crystal	symmetry	system	measured	method	remark	result
tetragonal ScNi5In2	I4/mmm	-	-	PBEsol	-	volume 13.6 Å³ per atom
CaO	P63mc	-	CaO (phase not stated): refractive index 1.837 (at 589 nm, made by fusion)	r2SCAN	-	onset of strong absorption (10 per μm) 5.083 eV; reflectance at 589 nm 8.520 %; refractive index at 589 nm 1.824; extinction coefficient at 589 nm 0.000; refractive index at 193 nm 2.405; extinction coefficient at 193 nm 0.931
monoclinic LiAg3Cd2Ge2S4Se4	C2	-	-	r2SCAN	-	volume 24.2 Å³ per atom
zinc-blende BeS	F-43m	+1.5% (111) biaxial strain, out-of-plane dimension fixed	-	PBEsol	-	mean electron effective mass 0.36 electron masses
orthorhombic K2CuAgHf2Se6	Amm2	-	-	r2SCAN	-	density 6.055 g/cm³; mean distance to the nearest neighbour 2.659 Å; lattice constant a 10.30 Å; lattice constant b 3.906 Å; lattice constant c 14.72 Å; mean distance from the Se site to its first shell of neighbours 2.633 Å
trigonal Hf2Zr2CN3	P3m1	under 4.5 GPa	-	PBEsol	-	density of states within about 0.2 eV of the Fermi level 0.255 states/eV per atom
tetragonal TiCoCu	I4mm	+1.6% (001) biaxial strain	-	MACE-MPA-0 (machine-learned potential)	-	volume 13.2 Å³ per atom
triclinic Rb2GeBr3Cl2I	P1	Cm-type order, 40% pairs of dissimilar atoms	-	PET-MAD-S 1.6 (machine-learned potential)	-	volume 32.6 Å³ per atom
Hf3TaFe4	P4/mmm	-	-	SevenNet-l3i5 (machine-learned potential)	-	volume 15.1 Å³ per atom
tetragonal AgIn2AsSe2	I-4m2	-	-	WC	-	formation energy -0.30 eV per atom
rhombohedral ZnAl2C	R-3m	-	-	PBEsol	without LO-TO splitting	highest zone-center phonon frequency 607 cm⁻¹
rhombohedral LiSc2BiO6	R3	-0.75% (0001) biaxial strain	-	PBEsol	-	mean electron effective mass 0.72 electron masses
orthorhombic BiN2F5	Immm	+1.5% (100) biaxial strain	-	HSE06+D3	-	calculated band gap 4.49 eV
tetragonal Hf5Al3	I4/mcm	-	-	PET-OMat-S (machine-learned potential)	-	elastic constant C44 19.32 GPa; Poisson's ratio (Hill average) 0.338; longitudinal speed of sound in a polycrystal 4.082 km/s; transverse speed of sound in a polycrystal 2.019 km/s; elastic Debye temperature 248.4 K
NiAgCu2	P2/m	+2% biaxial strain in the (100) plane	-	SevenNet-0 (machine-learned potential)	-	volume 13.5 Å³ per atom
tetragonal MgNi6Ga	P4/mmm	keeping the MgPt6Ga lattice	-	HSE06	-	calculated band gap 0.00 eV
monoclinic Mo3Se3S2Te	Cm	-	-	GFN1-xTB (tight binding)	doubtful: it relaxed to a cell whose proportions differ from the given one's by over 8%	hole mass (harmonic mean over directions) 0.476 m_e; shear modulus (Hill average) 40.96 GPa; Young's modulus (Hill average) 99.95 GPa; Poisson's ratio (Hill average) 0.220
SrAgSn	P-6m2	-	-	r2SCAN	-	volume 27.8 Å³ per atom
tetragonal MnAuZn6	P4/mmm	NSP calculation	-	PBEsol	-	lattice constant a 3.738 Å; lattice constant c 7.812 Å; density 9.799 g/cm³; mean distance to the nearest neighbour 2.627 Å
monoclinic Ga3Al3Sb2PAs3	Cm	+3% uniaxial deformation along [100]	-	HSE06	-	calculated smallest direct gap 1.607 eV; hole mass (harmonic mean over directions) 0.194 m_e; energy relative to the unstrained cell 7.353 meV/atom; uniaxial stress, positive in tension 3.320 GPa
trigonal Hf4TiS5Se5	P3m1	+1% (0001) biaxial strain	-	HSE06+D3(BJ)	-	calculated band gap 0.83 eV
rhombohedral SrPd4O8	R-3m	+1.5% (0001) biaxial strain	-	r2SCAN	-	energy relative to the unstrained cell 4.667 meV/atom; mean in-plane stress, positive in tension 3.181 GPa
tetragonal FePt6Cu	P4/mmm	-	-	BLYP	-	volume 15.7 Å³ per atom
α-Si3N4	-	-	volume 10.49 Å³/atom (diffraction)	PBEsol	-	volume 10.5 Å³ per atom